Benchmark for La2WO6 (Pmn21)

Volume
- calculated, optB88-vdW: 15.24 Å³/atom
- calculated, MACE-MPA-0 (machine-learned potential): 15.47 Å³/atom
- calculated, PET-OMAD-S (machine-learned potential): 15.33 Å³/atom
- calculated, PBEsol: 14.78 Å³/atom
- calculated, r2SCAN: 15.09 Å³/atom
- calculated, HSE06: 14.99 Å³/atom
- experiment: 15.04 Å³/atom (298 K, diffraction)